Computed values

* MnPtAs (space group #216): PET-OMat-S (machine-learned potential) (remark: without LO-TO splitting) highest zone-center phonon 191 cm-1
* IrRuCo₂ (space group #123): PET-OMat-S (machine-learned potential) (remark: without LO-TO splitting) highest zone-center phonon 220 cm-1
* Be₂MnCo (space group #225): DFT-PBEsol (remark: without LO-TO splitting) highest zone-center phonon 555 cm-1
* Ta₂S₅ (space group #55): SevenNet-l3i5+D3(BJ) (machine-learned potential) (remark: without LO-TO splitting) highest zone-center phonon 450 cm-1
* In₇AlP₃Sb₅ (space group #156): PET-OMat-S (machine-learned potential) (remark: without LO-TO splitting) highest zone-center phonon 395 cm-1
* CsCl-type TaMo, +1.8% shear, axes [001] and [110]: PET-OMat-S (machine-learned potential) (remark: without LO-TO splitting) highest zone-center phonon 222 cm-1
* ordered In₀.₄Ga₀.₆P (space group #160): PET-MAD-S 1.6 (machine-learned potential) (remark: without LO-TO splitting) highest zone-center phonon 380 cm-1
* marcasite-type OsAs₂, biaxially strained by +1.5% in the (010) plane, cell otherwise fixed: DFT-PBEsol (remark: without LO-TO splitting) highest zone-center phonon 313 cm-1
* TaVSe5 (space group I4mm): PET-OMAD-S (machine-learned potential) (remark: without LO-TO splitting) highest zone-center phonon 309 cm-1
* LaNi₂P₂ (space group #139): PET-MAD-S 1.6 (machine-learned potential) (remark: doubtful: it relaxed to a cell whose proportions differ from the given one's by over 8%; without LO-TO splitting) highest zone-center phonon 317 cm-1
* Sb₂AlP₃ (space group #164): PET-OMat-S (machine-learned potential) (remark: without LO-TO splitting) highest zone-center phonon 270 cm-1
* In₂AlPSb₂ (space group #156): DFT-PBE (remark: without LO-TO splitting) highest zone-center phonon 310 cm-1
* ordered GeS₀.₇₅Se₀.₂₅ (space group #166): PET-MAD-S 1.6 (machine-learned potential) (remark: without LO-TO splitting) highest zone-center phonon 260 cm-1
* B11 ZrAg (space group #129), -1% isotropic strain within the (100) plane: PET-OMAD-S (machine-learned potential) (remark: without LO-TO splitting) highest zone-center phonon 214 cm-1
* SnSb (space group P4/mmm), +1.5% uniaxial strain along [110], other dimensions held: DFT-PBE (remark: without LO-TO splitting) highest zone-center phonon 104 cm-1
* CuNiAl₃ (space group #156): SevenNet-0 (machine-learned potential) (remark: without LO-TO splitting) highest zone-center phonon 326 cm-1
* 1T-TiTe2 (space group P-3m1): PBE+D3(BJ) (remark: without LO-TO splitting) highest zone-center phonon 283 cm-1
* Sn3TiS4Se4 (space group P3m1): PET-MAD-S 1.6+D3(BJ) (machine-learned potential) (remark: without LO-TO splitting) highest zone-center phonon 343 cm-1
* ordered In₀.₃₇₅Ga₀.₆₂₅N (space group #6): MACE-MPA-0 (machine-learned potential) (remark: without LO-TO splitting) highest zone-center phonon 642 cm-1
* cubic niobium carbide, biaxially strained by -4.5% in the (111) plane, cell otherwise fixed: DFT-PBEsol (remark: without LO-TO splitting) highest zone-center phonon 640 cm-1 [expt.: unstrained NbC (Fm-3m): zone-centre TO phonon = 17 THz (zone-centre optical mode, TO and LO not distinguished)]
* copper indium diselenide (CuInSe₂) (space group #156): PET-MAD-S 1.6 (machine-learned potential) (remark: without LO-TO splitting) highest zone-center phonon 235 cm-1 [expt.: CuInSe2 (I-42d): highest zone-centre phonon = 212 cm⁻¹ (unpolarised far-infrared reflectivity)]
* B2 ruthenium aluminide (space group #221): PET-MAD-S 1.6 (machine-learned potential) (remark: without LO-TO splitting) highest zone-center phonon 320 cm-1
* BiCu₂PS₂ (space group #139): MACE-MPA-0 (machine-learned potential) (remark: without LO-TO splitting) highest zone-center phonon 253 cm-1
* ordered InAs₀.₇₅P₀.₂₅ (space group #215): DFT-PBEsol (remark: doubtful; without LO-TO splitting) highest zone-center phonon 289 cm-1
* ordered Sc₀.₈Al₀.₂N (space group #139): PET-OMAD-S (machine-learned potential) (remark: without LO-TO splitting) highest zone-center phonon 769 cm-1
* hcp gold, biaxially strained by +1% in the (11-20) plane, cell otherwise fixed: optB88-vdW (remark: without LO-TO splitting) highest zone-center phonon 141 cm-1
* antifluorite sodium oxide: DFT-PBE (remark: without LO-TO splitting) highest zone-center phonon 268 cm-1
* MgGeN2 (space group P3m1), +1% biaxial strain in the (0001) plane: DFT-PBEsol (remark: without LO-TO splitting) highest zone-center phonon 806 cm-1
* β-silicon nitride: DFT-PBEsol (remark: without LO-TO splitting) highest zone-center phonon 1040 cm-1 [expt.: highest zone-centre phonon = 1047 cm⁻¹ (Raman)]
* In₃P₂As (space group #156): DFT (LDA) (remark: without LO-TO splitting) highest zone-center phonon 330 cm-1
* CLYC (CLYC): DFT-r2SCAN (remark: without LO-TO splitting) highest zone-center phonon 281 cm-1
* Ga₂AlSb₃ (space group #119), -1% isotropic strain within the (001) plane: DFT-PBEsol (remark: without LO-TO splitting) highest zone-center phonon 333 cm-1